Simulation summary

Hf4Fe [I4/m, No. 87], (100) face, 3.8 Å thick
functional: PBEsol
DOS within ~0.2 eV of E_F: 1.002 states/eV per atom
maximum site-projected spin moment: 0.000 μ_B

α-Zn3V2O8, W_Zn (site 2 of 2), 1 out of 6
functional: HSE06
calculated largest eigenvalue gap in the neighborhood of the Fermi level: 1.706 eV
calculated gap between the highest occupied and lowest unoccupied levels: 0.575 eV
net spin magnetic moment per cell: 4 μ_B
maximum site-projected spin moment: 0.832 μ_B
experiment: undoped Zn3V2O8 (Cmce): band gap 2.96 eV (powder, UV-vis absorption edge with integrating sphere)

ordered Hg0.25Zn0.5Cd0.25S [Pm, No. 6]
functional: r2SCAN
polycrystalline shear wave velocity: 2.088 km s⁻¹
Θ_D (elastic): 247.5 K

CoPt2Al4 [R-3m], (10-11) surface, 10.7 Å film
functional: r2SCAN
DOS within ~0.2 eV of E_F: 0.198 states/eV per atom

In2Ga2N3As [P3m1, No. 156], (11-20) face, 3.5 Å thick
functional: PBEsol
VBM depth below vacuum: 5.5 eV

Ta2Mo [I4/mmm, No. 139]
functional: rev-vdW-DF2
DOS within ~0.4 eV of E_F: 0.922 states/eV per atom

ZrTaC2 [Pmmn, No. 59], (010) face, 4.6 Å thick
functional: BLYP
E_vac − E_F: 2.8 eV

K2NaNbO4 [I-4], (100) surface, 11.4 Å film
functional: r2SCAN
VBM depth below vacuum: 5.2 eV

TiNbCo4Al2 [P-4m2, No. 115], Zr_Ti, 1 out of 4
functional: r²SCAN+rVV10+SOC
DOS within ~0.4 eV of E_F: 0.760 states/eV per atom

Co3Cu4 [Imm2, No. 44]
functional: PET-OMat-S (machine-learned potential)
polycrystalline shear modulus in the Voigt-Reuss-Hill approximation: 63.07 GPa
Hill-averaged Young's modulus: 167.8 GPa
ν_H: 0.330
polycrystalline longitudinal sound velocity: 5.266 km s⁻¹
polycrystalline shear wave velocity: 2.651 km s⁻¹
Θ_D (elastic): 393.4 K

VMo3, (010) film, about 9 Å thick ({110} on the underlying cubic axes), with Nb for the outermost V
functional: PBEsol
remark: doubtful
DOS within ~0.2 eV of E_F: 0.755 states/eV per atom

Fe7Ni3, (100) slab, approximately 13 Å thick, {110} in cubic notation, with cobalt replacing the outermost iron
functional: HSE06
DOS within ~0.2 eV of E_F: 0.379 states/eV per atom
electron spin polarization in an energy window around E_F: -42.60 %
maximum site-projected spin moment: 3.213 μ_B

Rh2NiAl3 [P4/mmm, No. 123], v_Al^{0} (8-fold site), 24 atoms per supercell
functional: r2SCAN
DOS within ~0.4 eV of E_F: 0.320 states/eV per atom

V4CoOs3 [Im-3m, No. 229]
functional: PBEsol
uniaxial magnetocrystalline anisotropy constant K_u (positive for easy axis): 0.000 MJ/m³
μ_orb of the most magnetic element: 0.063 μ_B
formation energy referenced to the Pm-3m phases of VCo and VOs: -17.27 meV atom⁻¹
ν_H: 0.329
polycrystalline longitudinal sound velocity: 5.769 km s⁻¹
polycrystalline shear wave velocity: 2.913 km s⁻¹

Sr2Cu3O5 [Cmmm, No. 65], (100) face, 5.8 Å thick
functional: r²SCAN+D3(BJ)
surface energy per unit area: 1.2 J/m^2

NpSi3 [P4/mmm, No. 123], v_Si^{0} (site 1 of 2), 32 atoms per supercell
functional: r2SCAN
DOS within ~0.4 eV of E_F: 0.618 states/eV per atom
net spin magnetic moment per cell: 0.000 μ_B
maximum site-projected spin moment: 3.114 μ_B